DFT results

Calculations on the (103) surface of HfTaSi [Pnma] with r2SCAN meta-GGA yield a surface energy σ of 2.61 J/m^2.
Calculations on half-Heusler ScNiSb with r2SCAN+rVV10 yield a cell volume per atom of 18.5 Å3/atom.
With r2SCAN meta-GGA, we obtain for manganese oxide (Mn3O) [#129] an enthalpy of formation of -0.89 eV atom⁻¹.
Calculations on the Mg-Pd-Ga compound MgPd2Ga [#225] with r2SCAN meta-GGA yield a density ρ of 8.56 g/cm³, an energy of cohesion of 3.90 eV atom⁻¹ and a density of states at the Fermi level of 0.372 per eV per atom.
Calculations on iron cobalt boride (FeCo2B) [#62] with r2SCAN meta-GGA yield an enthalpy of formation of -0.18 eV atom⁻¹.
Calculations on a neutral Ti monovacancy in Ti33GeSi14 [#22] with r2SCAN meta-GGA yield a change in net magnetic moment per vacancy of 0.01 Bohr magnetons.
Calculations on the (10-2) surface of YCu2ScS4 [Pm] with r2SCAN meta-GGA (remark: may be polar) yield a surface energy σ of 0.57 J/m^2.
With GW (G0W0 from r2SCAN), we obtain for SrNd3Al2O7N [#38] (remark: 4f levels left out) a theoretical VBM–CBM gap of 3.35 eV.
With r2SCAN meta-GGA, we obtain for the Co-Au compound Co8Au [#139] a cell volume per atom of 11.6 Å3/atom.
Calculations on Al4As2S3 [#36] with r2SCAN+rVV10 yield a density ρ of 2.89 g/cm³, a ΔE vs. competing phases of 32 meV/atom and an energy of cohesion of 4.31 eV atom⁻¹.
Calculations on mullite-type Bi2Ga4O9 with HSE06 hybrid DFT yield a theoretical VBM–CBM gap of 4.32 eV. In the lab, it shows a band gap of 2.75 eV (powder).
Calculations on lithium titanium nitride (LiTi2N3) [#63] with HSE06 hybrid DFT yield an enthalpy of formation of -1.47 eV atom⁻¹.